[DFT-PBEsol] TiFeO3 in R-3c, #167 (remark: not the ground state): magnetization M = 0.80 Bohr magnetons per atom
[hybrid DFT (HSE06)] KLiTeBr4Cl2 in C2, #5: calculated electronic band gap = 3.37 eV
[PBEsol+DMFT] Ta5Mn4Ni in P4/mmm, #123: maximum PM-phase persistent d-shell moment = 0.181 μB, max. d-shell μ_inst = 1.756 μB, effective mass enhancement = 1.231
[rev-vdW-DF2] InBi2 in P6/mmm, #191, -0.8% uniaxial deformation along [1-100]: calculated electronic band gap = 0.00 eV
[hybrid DFT (HSE06)] Ga3B5N6Sb2 in Pm, #6, external pressure of 7.5 GPa: electronic DOS in a window of about ±0.4 eV centered on the Fermi energy = 0.086 states/eV per atom
[GW (G0W0 from HSE06)] ordered GeSe0.5Te0.5 in Pmn21, #31: calculated electronic band gap = 0.82 eV
[EV93] NbPt2Se4Te2 in Cm, #8: electronic DOS in a window of about ±0.2 eV centered on the Fermi energy = 0.468 states/eV per atom
[SevenNet-0 (machine-learned potential)] MnCo2In3 in P4/mmm, #123: K0 = 102 GPa
[DFT (r2SCAN)] Ti6ZnSn in P4/mmm, #123, biaxial ε∥ = +0.75%, (001) plane: length of lattice vector a = 5.823 Å, length of lattice vector c = 4.031 Å, crystal density = 5.727 g/cm3, average nearest-neighbor distance = 2.853 Å, distance from titanium to the closest atom in its first coordination shell = 2.827 Å, d_max from Ti to its first coordination shell = 2.995 Å
[DFT (LDA)] WSn2S2Se4 in P3m1, #156, external pressure of 3 GPa: electronic DOS in a window of about ±0.2 eV centered on the Fermi energy = 0.191 states/eV per atom
[SCAN] Pb2Hg2ZnSe5 in I-4m2, #119: calculated electronic band gap = 0.76 eV
[DFT (r2SCAN)] Pb3Si4C2Ge5 in R3m: atomic volume = 21.9 Å3/atom
[DFT (r2SCAN)] PdO2F in C2221, #20, biaxial ε∥ = +3%, (010) plane: atomic volume = 12.1 Å3/atom
[TPSS] magnesium orthostannate (Mg2SnO4) in C2/m, #12: optical transition energy (median) = 8.996 eV
[PET-OMat-S (machine-learned potential)] Mg3La3Pt2Li in P-62m, #189: formation energy = -0.62 eV/atom
[DFT-PBEsol] FeNiSi in P63/mmc, #194: lowest optical-branch frequency at the BZ center (negative for an imaginary mode) = -69.93 cm-1
[MACE-MPA-0 (machine-learned potential)] W2Ta2C3 in C2/m, #12: K0 = 297 GPa
[AM05] Lu2InSi2 in Immm, #71, in the unit cell of Lu2AlSi2: electronic DOS in a window of about ±0.2 eV centered on the Fermi energy = 0.370 states/eV per atom
[r²SCAN-L] B1 scandium antimonide: atomic volume = 25.3 Å3/atom [experiment: volume 25.14 Å³/atom (diffraction)]
[PET-OMAD-S+D3(BJ) (machine-learned potential)] AlSCl in R3m, #160, -0.8% uniaxial deformation along [11-20]: strain energy = 0.315 meV per atom, uniaxial stress σ (positive in tension) = -0.618 GPa
[PET-OMat-S (machine-learned potential)] zinc-blende Si0.5Sn0.5, biaxial ε∥ = -0.75%, (111) plane: lowest optical-branch frequency at the BZ center (negative for an imaginary mode) = 338.9 cm-1
[DFT (r2SCAN)] dipotassium disulfide (KS) in Fm-3m, #225: crystal density = 1.803 g/cm3, average nearest-neighbor distance = 3.200 Å, length of lattice vector a = 6.400 Å, shortest K–X distance (X any atom) = 3.200 Å [experiment: KS (P-62m): density 1.973 g/cm³]
[r²SCAN+D3(BJ)] ZrWV2C4 in C2/m, #12: formation energy = -0.49 eV/atom
[DFT-PBEsol] BaHSeBr in P63mc, #186: formation energy = -1.36 eV/atom